First-principles data

[GGA-PBE] LiPt (P-6m2): volume = 14.0 Å³ per atom; vs measured: volume 13.62 Å³/atom (diffraction)
[GGA-PBEsol] TaCu2Ga (Fm-3m): formation energy = 0.09 eV per atom